First-principles data

crystal; space group; observed; theory; result
orthorhombic Fe₇Al₈; C222₁; -; PBEsol; "highest magnetic moment on any atom 2.09 μ_B; saturation magnetic polarisation J_s 0.74 T; spin polarization ratio at the Fermi energy (absolute value) 33 %; min(E_non-FM) − E_FM 12 meV per magnetic atom"
orthorhombic CuFeO₂ (cuprous ferrite); Pmc2₁; "CuFeO2 (delafosite, R-3m): ordered moment = 4.4 μB (for Fe); CuFeO2 (delafossite, rhombohedral, R-3m): saturation moment per atom = 1.25 μB (powder, in a saturating field, 8 K, pulsed-field magnetization)"; HSE06; "highest magnetic moment on any atom 3.72 μ_B; saturation magnetic polarisation J_s 0.00 T; min(E_non-FM) − E_FM -223 meV per magnetic atom"